Simulation summary

Q: What does DFT (r2SCAN) give for rhombohedral LaAlO$_{3}$ [R$\bar{3}$c, rhombohedral] (pressure: 3 GPa)?
A: The cell volume per atom is 10.7 Å3/atom.
In the lab, LaAlO3 (R-3c) at ambient pressure shows a volume of 11.05 Å³/atom (diffraction).

Q: What does DFT (r2SCAN) give for rhombohedral KN$_{3}$ [R$\bar{3}$m, rhombohedral]?
A: The cell volume per atom is 20.3 Å3/atom.
In experiments on KN3 (I4/mcm), the volume is 16.62 Å³/atom (diffraction).

Q: What does MACE-MPA-0 (machine-learned potential) give for delta-WC (under uniaxial strain of +2.4% in the [0001] direction)?
A: The cell volume per atom is 10.3 Å3/atom.
When unstrained WC (P-6m2) is measured, the volume is 10.32 Å³/atom (diffraction).

Q: What does AM05 give for B11 ZrAg [P4/nmm, tetragonal]?
A: The cell volume per atom is 19.4 Å3/atom.
When it is measured, the volume is 19.85 Å³/atom (diffraction).

Task: estimate the DFT (PBEsol) result for B2 ScRu.
Answer: cell volume per atom 15.9 Å3/atom
Measurements on it find a volume of 16.43 Å³/atom (diffraction).

Task: estimate the DFT (r2SCAN) result for TiP-type ZrAs (pressure: 4 GPa).
Answer: cell volume per atom 19.9 Å3/atom
In the lab, ZrAs (P63/mmc) at ambient pressure shows a volume of 20.16 Å³/atom (diffraction).

Task: estimate the PBE+D3 result for rhombohedral CdCl$_{2}$ [R$\bar{3}$m, rhombohedral].
Answer: cell volume per atom 25.3 Å3/atom
Experiment gives it a volume of 24.94 Å³/atom (diffraction).

Q: What does AM05 give for rock-salt TiC [Fm-3m] (at 9 GPa)?
A: The cell volume per atom is 9.6 Å3/atom.
In the lab, TiC (Fm-3m) at ambient pressure shows a volume of 10.13 Å³/atom (diffraction).

Q: What does DFT (r2SCAN) give for tetragonal HfZrTiN$_{3}$ [I4mm, tetragonal]?
A: The cell volume per atom is 11.2 Å3/atom.

Q: What does DFT-LDA give for half-Heusler LuNiSb?
A: The cell volume per atom is 18.9 Å3/atom.
When it is measured, the volume is 20.04 Å³/atom (diffraction).

Q: What does DFT (r2SCAN) give for stishovite (SiO2) [P42/mnm] (at 4 GPa)?
A: The cell volume per atom is 7.7 Å3/atom.
Experiment gives SiO2 (P42/mnm) at ambient pressure a volume of 7.75 Å³/atom (diffraction).

Q: What does PET-OMat-S (machine-learned potential) give for hexagonal Mo$_{3}$Rh [P$\bar{6}$m2, hexagonal]?
A: The cell volume per atom is 15.4 Å3/atom.

Q: What does DFT (PBEsol) give for rock-salt AgCl [Fm-3m]?
A: The cell volume per atom is 20.2 Å3/atom.
Measurements on it find a volume of 21.33 Å³/atom (diffraction).

Q: What does DFT (r2SCAN) give for HfVNbN3 [I4mm] (remark: not the ground state; doubtful)?
A: The cell volume per atom is 10.5 Å3/atom.

Q: What does rVV10 give for Li [Fm-3m]?
A: The cell volume per atom is 19.6 Å3/atom.
In the lab, Li (Fm-3m) shows a volume of 21.35 Å³/atom (diffraction).

Q: What does PET-MAD-S 1.6 (machine-learned potential) give for rock-salt ScS [Fm$\bar{3}$m, cubic]?
A: The cell volume per atom is 17.7 Å3/atom.
Experimentally, it has a volume of 17.23 Å³/atom (diffraction).

Q: What does DFT (PBE) give for beta-Li$_{3}$Sb (under uniaxial strain of -1.6% in the [110] direction)?
A: The cell volume per atom is 17.5 Å3/atom.
Experiment gives unstrained Li3Sb (Fm-3m) a volume of 17.64 Å³/atom (diffraction).

Task: estimate the rev-vdW-DF2 result for D022 TaAl3 [I4/mmm].
Answer: cell volume per atom 15.9 Å3/atom
Experiment gives it a volume of 15.75 Å³/atom (293 K, diffraction).

Task: estimate the DFT-LDA result for NaCl-type NaH.
Answer: cell volume per atom 12.9 Å3/atom
In experiments on it, the volume is 14.53 Å³/atom (diffraction).

Task: estimate the LAK result for rock-salt SrS [Fm-3m].
Answer: cell volume per atom 28.1 Å3/atom
Experiment gives SrS (Fm-3m) a volume of 27.27 Å³/atom (diffraction).

Task: estimate the DFT (PBEsol) result for tetragonal ordered SrTe$_{0.5}$Se$_{0.5}$ [P4/mmm, tetragonal].
Answer: cell volume per atom 33.2 Å3/atom

Q: What does MS2 give for fcc Re?
A: The cell volume per atom is 14.5 Å3/atom.
Experimentally, Re (P63/mmc) has a volume of 14.71 Å³/atom (diffraction).

Q: What does DFT (r2SCAN) give for rock-salt BaS [Fm$\bar{3}$m, cubic] (ε$_{biax}$ = -1.5% in the (111) plane)?
A: The cell volume per atom is 32.6 Å3/atom.
When unstrained BaS (Fm-3m) is measured, the volume is 32.58 Å³/atom (diffraction).

Q: What does DFT-LDA give for Heusler ScPd$_{2}$In?
A: The cell volume per atom is 16.5 Å3/atom.

Q: What does PET-OMat-S (machine-learned potential) give for perovskite-type Sc$_{3}$InB?
A: The cell volume per atom is 20.6 Å3/atom.
Experimentally, it has a volume of 18.96 Å³/atom (diffraction).

Task: estimate the PET-OMAD-S (machine-learned potential) result for CsCl-type LiAg [Pm$\bar{3}$m, cubic].
Answer: cell volume per atom 15.0 Å3/atom
As measured, LiAg (Pm-3m) has a volume of 15.90 Å³/atom (diffraction).

Q: What does DFT (PBEsol) give for argutite (GeO$_{2}$)?
A: The cell volume per atom is 9.4 Å3/atom.
Experiment gives it a volume of 9.20 Å³/atom (diffraction).

Q: What does PET-OMAD-S (machine-learned potential) give for tetragonal ordered Sn$_{0.375}$Si$_{0.625}$ [P$\bar{4}$m2, tetragonal]?
A: The cell volume per atom is 25.0 Å3/atom.

Q: What does AM05 give for hexagonal Ag$_{3}$Cu$_{3}$Sn$_{2}$ [P$\bar{6}$m2, hexagonal]?
A: The cell volume per atom is 16.1 Å3/atom.

Q: What does DFT (r2SCAN) give for hexagonal ZrPt$_{3}$ [P6$_{3}$/mmc, hexagonal]?
A: The cell volume per atom is 16.3 Å3/atom.
Experiment gives ZrPt3 (Pm-3m) a volume of 15.88 Å³/atom (diffraction).

Q: What does DFT (PBEsol) give for cubic K$_{3}$Sb?
A: The cell volume per atom is 37.0 Å3/atom.
Experimentally, it has a volume of 38.29 Å³/atom (diffraction).

Task: estimate the PET-OMat-S (machine-learned potential) result for trigonal AgAu [P3m1, trigonal].
Answer: cell volume per atom 17.9 Å3/atom